Simulation summary

1. MnPdTe2 (No. 164): r2SCAN meta-GGA volume 22.6 Å³ per atom
2. Cs2KMnF6 (No. 139): r2SCAN+U+rVV10 volume 18.0 Å³ per atom
3. Hf3Ta2N4 (No. 194): r2SCAN meta-GGA volume 12.2 Å³ per atom
4. TlCdBr3 (No. 62): r2SCAN+rVV10 volume 29.4 Å³ per atom [experimental value: volume 29.86 Å³/atom (diffraction)]
5. BaTeF6 (No. 166): r2SCAN+rVV10 volume 15.7 Å³ per atom [experimental value: BaTeF6 (Fdd2): volume 16.11 Å³/atom (diffraction)]
6. (P4S3)(NH3) (No. 11): r2SCAN+D4 volume 18.7 Å³ per atom
7. Tl3ZnBr5 (No. 62), treated as non-magnetic: r2SCAN+rVV10 volume 32.1 Å³ per atom
8. U4BeSi3 (No. 140): r2SCAN meta-GGA volume 18.9 Å³ per atom